PBE0-1/3 run on FeLa2LiO6 (space group R-3), Pd dopant on a Fe site (Pd_Fe), 1 out of 4 (remark: not the ground state; doubtful) finished: theoretical largest gap near EF = 2.064 eV
DFT-PBEsol run on Sc4InAlN6 (space group P3m1), Hg substituting for In, 1 in 4 finished: theoretical largest gap near EF = 0.505 eV, theoretical electronic gap between occupied and empty levels = 0.000 eV
DFT-HSE06 run on beta-B3Si, Fe dopant on a B site (Fe_B) (site 2 of 4), 1 out of 48 finished: theoretical largest gap near EF = 1.274 eV, theoretical electronic gap between occupied and empty levels = 1.274 eV, net spin magnetic moment per cell = 1 μ_B, largest on-site spin moment = 1.270 μ_B; vs lab value: undoped B3Si (Imma): band gap = 2.0 eV (diffuse reflectance)
DFT-r2SCAN run on Al2MgSe4 (space group I-4), neutral vacancy on the Mg sublattice (V_Mg), calculated in a cell of 35 atoms finished: theoretical largest gap near EF = 2.941 eV, theoretical electronic gap between occupied and empty levels = 0.000 eV
DD-r²SCANH run on cesium sodium iron chloride (Cs2NaFeCl6) (space group I4/mmm), Br dopant on a Cl site (Br_Cl), 1 out of 18 finished: theoretical largest gap near EF = 4.212 eV, theoretical electronic gap between occupied and empty levels = 4.212 eV, net spin magnetic moment per cell = 15 μ_B, largest on-site spin moment = 4.288 μ_B; vs lab value: undoped Cs2NaFeCl6 (Fm-3m): band gap = 2.07 eV
GW (G0W0 from r²SCAN) run on β-gallium monosulfide (space group P63/mmc) finished: theoretical largest gap near EF = 2.618 eV, theoretical electronic gap between occupied and empty levels = 2.618 eV; vs lab value: band gap = 2.4 eV (approximate)
DFT-HSE06 run on MnSrTeO6 (space group P312) finished: theoretical largest gap near EF = 4.035 eV, theoretical electronic gap between occupied and empty levels = 4.035 eV, largest on-site spin moment = 2.748 μ_B
DFT-HSE06 run on PbSnS2 (space group P21/c), Al substituting for Pb, 1 in 8 finished: theoretical largest gap near EF = 0.650 eV, theoretical electronic gap between occupied and empty levels = 0.538 eV, net spin magnetic moment per cell = 1 μ_B, largest on-site spin moment = 0.217 μ_B; vs lab value: undoped PbSnS2 (Pnma): optical gap = 1.05 eV
DFT-HSE06 run on InNa3Cl6 (space group R-3), Te dopant on a Cl site (Te_Cl), 1 out of 18 finished: theoretical largest gap near EF = 1.836 eV, theoretical electronic gap between occupied and empty levels = 1.540 eV, net spin magnetic moment per cell = 1 μ_B, largest on-site spin moment = 0.614 μ_B
optB88-vdW run on AuSr8P5 (space group I-4), neutral vacancy on the Sr sublattice (V_Sr) (site 1 of 2), calculated in a cell of 28 atoms finished: theoretical largest gap near EF = 0.841 eV, theoretical electronic gap between occupied and empty levels = 0.000 eV
DFT-HSE06 run on SbS2, two-dimensional (2D) nanosheet (remark: doubtful: the cell's symmetry or starting geometry may have kept it from a lower structure) finished: theoretical largest gap near EF = 2.188 eV, theoretical electronic gap between occupied and empty levels = 2.188 eV
DFT (LDA) run on Ga3In3SSe5, Ge dopant on a Ga site (Ge_Ga) (next to 1 In, 2 S and 1 Se) in a sheet, 1 out of 9 finished: theoretical largest gap near EF = 0.657 eV, theoretical electronic gap between occupied and empty levels = 0.000 eV
DFT-HSE06 run on Y5LaN6 (space group C2/m), Gd dopant on a La site (Gd_La), 1 out of 4 finished: theoretical largest gap near EF = 0.998 eV, theoretical electronic gap between occupied and empty levels = 0.998 eV, net spin magnetic moment per cell = 7 μ_B, largest on-site spin moment = 6.970 μ_B
DD-RSH-CAM run on Zn7S6Se (space group R3m), neutral Zn vacancy (site 2 of 7), 42-atom cell (remark: doubtful: the moment doesn't fit the electron count, so bands are partly filled on this k-mesh) finished: theoretical largest gap near EF = 2.560 eV, theoretical electronic gap between occupied and empty levels = 0.000 eV, net spin magnetic moment per cell = 1 μ_B, largest on-site spin moment = 0.368 μ_B
TM run on wurtzstannite HgCu2GeS4, Si dopant on a Ge site (Si_Ge), 1 out of 4 finished: theoretical largest gap near EF = 0.313 eV, theoretical electronic gap between occupied and empty levels = 0.313 eV; vs lab value: undoped HgCu2GeS4 (high-temperature orthorhombic, Pmn21): band gap = 1.6 eV
DD-r²SCANH run on Al2Ga6Se5S3 (space group P3m1), neutral vacancy on the Se sublattice (V_Se) (site 4 of 5), calculated in a cell of 48 atoms finished: theoretical largest gap near EF = 1.338 eV, theoretical electronic gap between occupied and empty levels = 1.338 eV